DFT results

trigonal In6PAs5 in P3m1, #156, (0001) biaxial strain, ε = +2.4% | GFN1-xTB (tight binding) | energy relative to the unstrained cell: 8.037 meV/atom | mean in-plane stress, positive in tension: 1.954 GPa
orthorhombic HfNb3O8 in C222, #21 | WC | volume: 12.2 Å³ per atom
orthorhombic Zr2SrBaO6 in Amm2, #38, uniaxial [001] strain of -0.5% | DFT-r2SCAN | calculated smallest direct gap: 4.187 eV
Al2BN3, nanosheet, in-plane ε_xx = ε_yy = +2% | DFT-PBE | lowest optical phonon at the zone centre (negative if imaginary): 214.0 cm⁻¹
Fe2CoPt5 in P4/mmm | DFT-PBEsol | volume: 13.8 Å³ per atom
rhombohedral CuLiCl2 in R-3m, #166, P = 9 GPa | DFT-r2SCAN | change in volume: -12.92 %
orthorhombic Ge2SSe in Pmn21, #31, (010) biaxial strain, ε = -1.2% | DFT (LDA) (remark: doubtful: the gap is so narrow that the bands may be inverted) | mean electron mass: 0.20 electron masses
rocksalt cesium chloride | WC | volume: 39.5 Å³ per atom [experiment: volume 43.24 Å³/atom (diffraction)]
MnS in R-3m, -2.4% biaxial strain in the (0001) plane | DFT (LDA) | largest spin moment on one atom: 4.313 μB [experiment: unstrained MnS (α, Fm-3m): ordered moment 5 μB (for Mn, low temperature, neutron diffraction)]
tetragonal Cu3AgCo4 in I4/mmm, #139, uniaxial [001] strain of +1.6% | DFT-PBE (remark: doubtful) | mean transverse strain: -0.458 %
TaTiC2 in P4/mmm, at 15 GPa | DFT-PBEsol | density of states within about 0.2 eV of the Fermi level: 0.281 states/eV per atom | mean Fermi velocity: 7.196 10⁵ m/s
CaCuO2 in P4/mmm | DFT-PBEsol | volume: 11.5 Å³ per atom
wurtzite gallium phosphide in P63mc, #186, uniaxial [11-20] strain of +1.2% | DFT-PBE | lattice constant a: 3.884 Å | lattice constant c: 6.385 Å | density: 3.980 g/cm³ | mean distance to the nearest neighbour: 2.382 Å | shortest distance from P to its first shell of neighbours: 2.382 Å | longest distance from P to its first shell of neighbours: 2.393 Å [experiment: GaP (P63mc): a = 3.842, c = 6.335 Å (nanostructure, synchrotron X-ray diffraction); unstrained GaP (cubic -43m, F-43m): density 4130 kg/m³, or 4.13 g/cm³]
monoclinic TiSiN2O in Cc, #9 | DFT-PBE | calculated smallest direct gap: 2.370 eV
tetragonal niobium phosphide (NbP) in I41md, #109, (110) in-plane biaxial strain of +3%, no out-of-plane cell relaxation | SevenNet-0 (machine-learned potential) (remark: without LO-TO splitting) | top optical phonon: 279 cm⁻¹ [experiment: unstrained NbP (I41md): highest zone-centre phonon 391 cm⁻¹ (single crystal, Raman at room temperature)]
antimony(III) telluride (Sb2Te3), nanosheet | PBE+D3 | ionization potential: 4.86 eV
monoclinic Zn2MgO3 in C2/m, #12, uniaxial [100] strain of +0.8% | mBJ | calculated smallest direct gap: 3.614 eV [experiment: Zn2MgO3 (alloy, P63mc): band gap 3.99 eV (film, optical transmission)]
orthorhombic Ni2MgP in Pnma, #62, uniaxial [001] strain of +0.5% | PET-MAD-S 1.6 (machine-learned potential) | volume: 12.6 Å³ per atom
trigonal TiZrS2Se2 in P-3m1, #164 | DFT-r2SCAN (remark: doubtful: it includes the strain energy of another functional's geometry) | energy of formation: -1.47 eV per atom
GaAlP2 in P3m1 | DFT-PBEsol | lattice constant a: 3.847 Å | lattice constant c: 19.00 Å | density: 3.245 g/cm³ | mean distance to the nearest neighbour: 2.359 Å
YGaPSb in Pmm2 | PET-OMAD-S (machine-learned potential) | volume: 28.9 Å³ per atom
monoclinic Pd3YN2I2 in Cc, #9, (001) in-plane biaxial strain of -4.5%, no out-of-plane cell relaxation | DFT-PBE | calculated band gap: 0.00 eV
orthorhombic TiZrSr2O6 in Amm2, #38 | MACE-MPA-0+D3(BJ) (machine-learned potential) | energy of formation: -3.39 eV per atom
trigonal InAlGaP3 in P3m1, #156 | DFT-PBEsol | mean electron mass: 0.12 electron masses
platinum ditelluride (PtTe2), nanosheet | WC | ionization potential: 4.79 eV
hexagonal bismuth monotelluride (BiTe) in P63/mmc, #194, initially NiAs-type | PBE+D3(BJ) | bulk modulus: 49 GPa
germanium selenide (GeSe), nanosheet, in-plane ε_xx = ε_yy = +3% | DFT-PBE | electron affinity: 3.60 eV
NaBiS2 in R-3m, -0.8% biaxial strain in the (0001) plane | DFT-PBEsol | calculated smallest direct gap: 1.592 eV [experiment: NaBiS2 (alloy, Fm-3m): band gap 1.4 eV (nanostructure, optical absorption)]
tetragonal ZrSi5N8 in I-4, #82, (001) biaxial strain, ε = -0.75% | PET-OMAD-S (machine-learned potential) | energy relative to the unstrained cell: 1.089 meV/atom | mean in-plane stress, positive in tension: -2.200 GPa
orthorhombic FeCrSrO4 in Cmc21, #36 | PBE+U | lattice constant a: 8.072 Å | lattice constant b: 18.83 Å | lattice constant c: 5.461 Å
orthorhombic Cr2MoSi6 in C222, #21, (001) biaxial strain, ε = -0.8% | DFT-PBE | longest distance from Si to its first shell of neighbours: 2.626 Å | strain normal to the (001) plane: 0.441 %
orthorhombic Nb2CN in Pmmm, #47, ordered, space group P4/mmm | SevenNet-l3i5 (machine-learned potential) | volume: 11.3 Å³ per atom